DFT results

formula, symmetry, method, remark, enthalpy of formation [eV atom⁻¹], measured
Ti3In2Al, P4/mmm, r2SCAN, -, -0.32, -
TiPd2, I4/mmm, RPA@r2SCAN, -, -0.65, -
Ag2HgSiS2Se2, Fmm2, r2SCAN, -, -0.37, -
SrNiMnZn, R3m, LDA, -, 0.13, -
LaNiCuGa, R3m, r2SCAN+rVV10, -, -0.42, -
AlSbO4, Cmcm, SevenNet-l3i5 (machine-learned potential), -, -1.84, -
PtAg3, Pm-3m, HSE06, doubtful: it includes the strain energy of another functional's geometry, -0.02, -
Sn5STe4, C2/m, rSCAN, -, -0.27, -
Mg2OS, I-42d, PBEsol, -, -1.97, -
Na2LaBiTeS3, Pm, LDA, -, -1.27, -
In2N, I41/amd, PET-OMat-S (machine-learned potential), -, 0.41, -
LaHI2, R3m, SCAN, doubtful: it includes the strain energy of another functional's geometry, -1.62, -
Ba2SnGeO6, P21, PBEsol, -, -2.24, -
Zr3TiC, Pm-3m, HSE06, -, -0.25, -
3R-WSe2, R3m, RPA@r2SCAN, -, -0.62, WSe2 (P63/mmc): formation enthalpy = -185.3 kJ/mol (298 K)
HfGeS2, R-3m, HSE06, -, -0.96, -
Zn2HgSTe2, Imm2, LDA, -, -0.39, -
Hf4Se3S5, P3m1, LDA, doubtful: it includes the strain energy of another functional's geometry, -1.55, -
NiIn2S4, C2/m, optB86b-vdW, doubtful: it includes the strain energy of another functional's geometry, -0.52, -
ZrIr2Ga, P4/mmm, r2SCAN, -, -0.77, -
CoGeN2, P63/mmc, MACE-MPA-0 (machine-learned potential), doubtful: it relaxed to a cell whose proportions differ from the given one's by over 8%, 0.47, -
gurimite (Ba3V2O8), -, PBEsol, -, -2.95, -
Cd2In2O5, R3m, rev-vdW-DF2, doubtful: it includes the strain energy of another functional's geometry, -1.41, -
BiNbO4, Cmc21, r2SCAN, -, -2.28, -
Mo4AlSnC2, P-6m2, SCAN+rVV10, doubtful: it includes the strain energy of another functional's geometry, -0.04, -
Fr2Tl2I3Br, Pm, PET-MAD-S 1.6 (machine-learned potential), -, -1.37, -
Mg4S2SeTe, C2/m, PET-OMat-S (machine-learned potential), -, -1.17, -
KAlGeO4, I-4, SevenNet-0+D3(BJ) (machine-learned potential), -, -2.34, -
Sc3Pt2Ga, P4/mmm, r2SCAN, -, -1.12, -
SbSeI, P63mc, rev-vdW-DF2, -, -0.44, SbSeI (Pnma): formation enthalpy = -22.3 kcal/mol (vapour pressure measurement)
Sc2Zn3Ge, R-3m, MACE-MPA-0 (machine-learned potential), -, -0.42, -
BaGa2SiSe6, P1, LDA, -, -0.88, -